When YInGa2O6 (space group P-3m1) is calculated with r2SCAN meta-GGA, the reciprocal of the direction-averaged inverse hole effective mass is 2.030 m₀, the G_VRH is 79.50 GPa, the modulus of elasticity (Hill average) is 209.1 GPa, the elastic modulus C11 is 275.0 GPa and the elastic modulus C12 is 139.6 GPa.
We ran PBE+D3(BJ) on MoSeTe (space group R3m) (+4.5% shear deformation between [1-100] and [11-20]) and found that its strain energy is 8.393 meV atom⁻¹ and its σ_shear is 2.722 GPa.
We ran r2SCAN meta-GGA on Ag4Au3In5 (space group Cm) (-1.5% (010) biaxial strain) and found that its DOS within ~0.4 eV of EF is 0.276 states/eV per atom and its avg. in-plane stress (+ = tension) is -2.363 GPa.
We ran DFT (PBEsol) on stishovite (SiO2) (space group P42/mnm) (+3.6% shear strain between [001] and [100]) and found that its average ε∞ is 3.514. When unstrained SiO2 (amorphous) is measured, the electronic permittivity is 2.15 (high-frequency dielectric constant).
We ran PET-MAD-S 1.6 (machine-learned potential) on Ba2O6TiZr (space group P4mm) (initial symmetry: Cm (No. 8)) and found that its volume is 13.9 Å^3/atom.
When MnHgTe2 (space group R3m) is calculated with DFT (PBEsol) (remark: not the ground state; doubtful), the DOS within ~0.2 eV of EF is 0.171 states/eV per atom and the spin polarization around the Fermi energy is -19.75 %.
We ran PBE+D3(BJ) on CdCl2 (space group Fm-3m) and found that its mass density is 4.412 g cm⁻³, its average nearest-neighbour interatomic distance is 2.819 Å, its lattice constant a is 6.511 Å and its shortest Cd–X distance (X any atom) is 2.819 Å. In experiments on CdCl2 (hexagonal, R-3m), the density is 4.05 g/cm³.
We ran DFT (PBE) on Ge4HfN8Si (space group C2/m) ([001] axis strained uniaxially by -0.75%) and found that its reciprocal of the direction-averaged inverse hole effective mass is 0.464 m₀.
When MoSSe (space group P-6m2) is calculated with PBE+D3(BJ) (remark: doubtful), the average ε∞ is 13.82.
When GeMgO2 (space group P4/nmm) is calculated with SevenNet-l3i5 (machine-learned potential) (remark: doubtful: it includes the strain energy of another functional's geometry), the E_f is -1.59 eV/atom.
When MoPt2-type Pt2V (space group Immm) (+1.2% (100) biaxial strain) is calculated with LAK, the DOS within ~0.2 eV of EF is 0.627 states/eV per atom and the average Fermi velocity is 5.154 10⁵ m/s.
When Ge3Mo2Si5V2 (space group Amm2) is calculated with SCAN, the DOS within ~0.4 eV of EF is 0.346 states/eV per atom.
When Al4In2N5Sb (space group P3m1) (at 1 GPa) is calculated with rev-vdW-DF2, the volume is 14.3 Å^3/atom.
We ran DFT (PBEsol) on C2Si2SnTi (space group P3m1) (at 2 GPa) and found that its DOS within ~0.2 eV of EF is 0.429 states/eV per atom and its largest on-site spin moment is 0.203 μ_B.
When TaVS5 (space group I4mm) (at 2 GPa) is calculated with DFT (PBEsol), the dilatation ΔV/V is -3.552 %.
When Mo2W (space group Fmmm) (+1.5% (001) biaxial strain) is calculated with r2SCAN meta-GGA, the DOS within ~0.2 eV of EF is 0.499 states/eV per atom, the average Fermi velocity is 7.760 10⁵ m/s, the strain energy is 10.34 meV atom⁻¹ and the avg. in-plane stress (+ = tension) is 6.894 GPa.
We ran DFT-LDA on C2NbV (space group P-6m2) and found that its DOS within ~0.2 eV of EF is 0.930 states/eV per atom, its average Fermi velocity is 2.710 10⁵ m/s and its largest on-site spin moment is 0.002 μ_B.
When AsGaInSb (space group P3m1) is calculated with SevenNet-l3i5 (machine-learned potential), the volume is 30.2 Å^3/atom.
When HfO8Si2Sn (space group Cmmm) (constrained to the SnGeSi2O8 lattice) is calculated with r2SCAN meta-GGA (remark: without LO-TO splitting), the highest phonon wavenumber at q = 0 (without LO–TO splitting) is 985 cm-1.
We ran DFT (PBEsol) on C2InV (space group P3m1) (remark: doubtful) and found that its DOS within ~0.2 eV of EF is 0.331 states/eV per atom.
We ran DFT (PBEsol) on NNbTa (space group P3m1) and found that its lattice constant a is 3.097 Å, its c is 4.810 Å, its mass density is 11.97 g cm⁻³, its average nearest-neighbour interatomic distance is 2.153 Å, its minimum distance from N to its nearest neighbors is 2.149 Å and its longest N bond length in the first coordination shell is 2.160 Å.
When Ba2O8Si2Ti (space group P4bm) (-0.75% (100) biaxial strain) is calculated with DFT-LDA, the volume is 14.0 Å^3/atom. Experimentally, unstrained Ba2O8Si2Ti (P4bm) has a volume of 14.54 Å³/atom (diffraction).
When BiGaGe2S5 (space group P3m1) (at 6 GPa) is calculated with rev-vdW-DF2, the volume is 19.2 Å^3/atom.
When GeO6Sr2Zr (space group C2/m) is calculated with DFT (PBE), the electron effective mass m* is 0.46 m₀.
When As2Ga3P (space group Imm2) (constrained to the In3PAs2 lattice) is calculated with PET-OMAD-S (machine-learned potential), the G_VRH is 30.95 GPa, the modulus of elasticity (Hill average) is 62.01 GPa, the ν_VRH is 0.002, the speed of sound (longitudinal, polycrystalline) is 3.958 km/s, the isotropic aggregate VS is 2.796 km/s and the θD from the mean sound velocity is 299.9 K.
When AgGaSeTe (space group Cm) ([001] axis strained uniaxially by -1.6%) is calculated with r²SCAN+rVV10, the DOS within ~0.2 eV of EF is 0.353 states/eV per atom and the average Fermi velocity is 6.750 10⁵ m/s.
When O8ScSi2Ta (space group I-4m2) (+1.5% biaxial strain in (110), no Poisson relaxation) is calculated with DFT (PBEsol), the average nearest-neighbour interatomic distance is 1.719 Å, the minimum distance from Si to its nearest neighbors is 1.645 Å and the longest Si bond length in the first coordination shell is 1.646 Å.
When Ag2In2Si (space group Cm) is calculated with DFT (PBEsol), the lattice constant a is 9.239 Å, the b-axis lattice constant is 4.116 Å, the c is 6.528 Å, the mass density is 8.044 g cm⁻³, the average nearest-neighbour interatomic distance is 2.787 Å and the lattice angle β of the conventional cell is 128.1 °.
When hcp Cu (at 4.5 GPa) is calculated with DFT-LDA, the DOS within ~0.2 eV of EF is 0.308 states/eV per atom and the average Fermi velocity is 9.982 10⁵ m/s.
We ran r2SCAN meta-GGA on VWN2 (space group P63/mmc) (remark: doubtful: it includes the strain energy of another functional's geometry) and found that its E_f is -0.84 eV/atom.
When Al2CoNi (space group Pm) (-0.8% (001) biaxial strain) is calculated with DFT (PBEsol), the volume is 11.9 Å^3/atom.
When C5NbW4 (space group I4/mmm) is calculated with r2SCAN meta-GGA, the DOS within ~0.2 eV of EF is 0.452 states/eV per atom.